First-principles data

GGA-PBEsol gives B_i⁰ in Ge1 Ni1 Y1 (space group Pnma) (24-atom cell) a density of states within about 0.4 eV of the Fermi energy of 0.510 states/eV per atom.

GGA-PBEsol predicts that the (11-20) surface plane of Ba2 Cu1 Li1 P2 (space group P-6m2) (6.4 Å film) has a CBM depth below vacuum of 2.59 eV.

GGA-PBEsol predicts that Ge1 N4 Si2 (space group P21/m) has an a-axis lattice constant of 7.742 Å, a b-axis length of 2.965 Å, a unit-cell edge length c of 7.772 Å, a mass density of 3.959 g/cm^3, an average nearest-neighbor distance ⟨dNN⟩ of 1.749 Å and an interaxial angle β in the conventional cell of 119.6 degrees.

MACE-MPA-0 (machine-learned potential) gives a vanadium-for-Mo substitution in MAX-phase Mo2GaC (1 in 16) a substitution energy E_sub of -0.88 eV.

DFT-LDA gives a (111) film of Mn3Sb (about 9 Å thick, with Ni for the outermost Mn) a density of states within about 0.2 eV of the Fermi energy of 1.240 states/eV per atom, a spin polarization near the Fermi level of -45.48 % and a highest spin magnetic moment among all atomic sites of 2.074 μB.

r2SCAN meta-GGA gives the (11-20) surface plane of Al1 Ba1 Mg1 Pd1 (space group R3m) (4.5 Å film) a vacuum work function of 3.11 eV.

HSE06 hybrid DFT predicts that the (11-20) surface plane of As2 C2 Nb3 Ti1 (space group P3m1) (6.5 Å film) (remark: doubtful: it includes the strain energy of another functional's geometry) has a surface energy of 2.47 J/m².

r²SCAN+D3(BJ) predicts that Ba3 O5 Si1 (space group P-43m) has a CBM effective mass of 0.43 m₀.

LAK predicts that Zr2GaC (space group R-3m) has a density of states within about 0.4 eV of the Fermi energy of 0.316 states/eV per atom.

GGA-PBEsol gives Ag_La⁰ (14-fold site) in Ag2 In1 La5 (space group I4/mcm) (32-atom cell, from the pure elements) an E_form of 0.02 eV.

When undoped Si3N4 (P31c) is measured, the optical gap is 5.6 eV (powder, diffuse reflectance edge). BLYP predicts that Mn_Si (site 1 of 2) in α-Si3N4 (1 in 24) (remark: doubtful) has a calculated largest eigenvalue gap in the neighborhood of the Fermi level of 1.640 eV.

HSE06 hybrid DFT predicts that the (11-20) surface plane of LiNbO3-type MgSnO3 (10.5 Å film) has a CBM depth below vacuum of 5.04 eV.